r2SCAN gives TaV2Ni6Zn3 (Cmmm) a density of states within about 0.4 eV of the Fermi energy of 0.620 states/eV per atom, a G_H of 86.83 GPa, a Young's modulus (Voigt–Reuss–Hill average) of 226.6 GPa, a Poisson's ratio (Voigt–Reuss–Hill average) of 0.305, a longitudinal sound velocity v_l (polycrystalline) of 5.677 km s⁻¹ and a transverse sound velocity v_t of the polycrystalline aggregate of 3.009 km s⁻¹.

r2SCAN predicts that LaFe2Ga (P63/mmc, no. 194) (ferromagnetic) (remark: doubtful) has an atomic volume of 19.8 Å³ per atom.

LDA gives CuBiO2 (P63/mmc, no. 194) (remark: doubtful: the gap is so narrow that the bands may be inverted) an average electron effective mass of 0.39 m0.

Experiment gives LiBr (Fm-3m) at ambient pressure a volume of 20.81 Å³/atom (diffraction). optB88-vdW gives wurtzite LiBr (P63mc) (at 1.5 GPa) an atomic volume of 24.1 Å³ per atom.

MACE-MPA-0 (machine-learned potential) predicts that Rh5Pd4 (I4/mmm) has an elastic tensor component C44 of 126.1 GPa, a Poisson's ratio (Voigt–Reuss–Hill average) of 0.308, a longitudinal sound velocity v_l (polycrystalline) of 5.216 km s⁻¹, a transverse sound velocity v_t of the polycrystalline aggregate of 2.746 km s⁻¹ and a Debye temperature Θ_D from the average sound velocity of 373.6 K.

HSE06 gives V2Pt3Zn (P4/mmm, no. 123) (remark: doubtful: it includes the strain energy of another functional's geometry) a ΔE_f of -0.68 eV/atom.

r2SCAN+D3(BJ) predicts that C4Cl6 (C2/m, no. 12) (at 1.5 gigapascals) (remark: doubtful: two programs disagree under rVV10) has an average electron effective mass of 1.25 m0.

LDA gives SnMo2S3Se3 (P3m1, no. 156) (remark: doubtful: it includes the strain energy of another functional's geometry) a ΔE_f of -0.57 eV/atom.

r2SCAN gives Ni4Cu3 (I4/mmm, no. 139) (biaxially strained by -1.5% in the (001) plane) a calculated energy gap of 0.00 eV.

PBEsol predicts that SrMnZnAs (P4/nmm, no. 129) has an elastic tensor component C13 of 36.92 GPa, an elastic tensor component C33 of 85.91 GPa, an elastic tensor component C44 of 10.04 GPa, a largest local magnetic moment (spin contribution) of 1.811 μB, a Poisson's ratio (Voigt–Reuss–Hill average) of 0.344 and a longitudinal sound velocity v_l (polycrystalline) of 3.853 km s⁻¹.

PBEsol gives YTaN2O (P3221, no. 154) a wavenumber of the lowest-lying optical phonon at the Brillouin zone centre (negative if imaginary) of -192.1 cm⁻¹, an ε_∞ (isotropic average) of 9.152 and a static refractive index n(0) averaged over directions of 3.025.

r2SCAN predicts that Nb2Co5NiAl4 (I4/mmm, no. 139) has an atomic volume of 12.2 Å³ per atom.

MS2 gives Pb3SnTe4 (C2/m, no. 12) (biaxially strained by +1% in the (001) plane) a calculated energy gap of 0.49 eV.

In experiments on unstrained CdSiAs2 (chalcopyrite, I-42d), the band gap is 1.55 eV (298 K, direct). revM06 predicts that chalcopyrite CdSiAs2 (I-42d, no. 122) (biaxially strained by -0.75% in the (100) plane) has a calculated energy gap of 2.84 eV.

PBEsol predicts that RuCoSi4 (R-3m, no. 166) has a ΔE_f of -0.45 eV/atom.

r2SCAN predicts that WMoRuCo5 (C2) (-2.4% uniaxial strain along [010]) has a density of states within about 0.4 eV of the Fermi energy of 0.843 states/eV per atom, a strain energy of 9.363 meV/atom and a uniaxial stress σ (positive in tension) of -10.75 GPa.

r2SCAN gives Ru2Al3 (I4/mmm, no. 139) (+1.5% strain applied along the [100] axis) a strain energy of 2.662 meV/atom and a uniaxial stress σ (positive in tension) of 4.244 GPa.

OFR2 gives SnHfMoS6 (P3m1, no. 156) (at 2 gigapascals) a density of states within about 0.2 eV of the Fermi energy of 0.200 states/eV per atom.

r2SCAN+D4 gives C4H6N4O3Se2 (P-1, no. 2) a ΔE_f of -0.14 eV/atom.

HSE06 gives PdPtB (Pmn21, no. 31) a density of states within about 0.4 eV of the Fermi energy of 0.199 states/eV per atom.

LDA predicts that NbWS2Se2 (P-3m1, no. 164) has a density of states within about 0.4 eV of the Fermi energy of 0.388 states/eV per atom.

SevenNet-l3i5 (machine-learned potential) gives Au6Al (R-3) (at 10 GPa) an atomic volume of 16.7 Å³ per atom.

In the lab, unstrained Na2NiO2 (Cmc21) shows a volume of 11.84 Å³/atom (diffraction). PBEsol predicts that Na2NiO2 (Immm, no. 71) (biaxially strained by -0.5% in the (100) plane) has an atomic volume of 12.1 Å³ per atom.

r2SCAN+SOC predicts that PrCuO3 (R-3c) has a density of states within about 0.2 eV of the Fermi energy of 1.010 states/eV per atom, a largest local magnetic moment (spin contribution) of 1.577 μB and a largest single-atom μ_orb (magnitude) of 0.642 μB.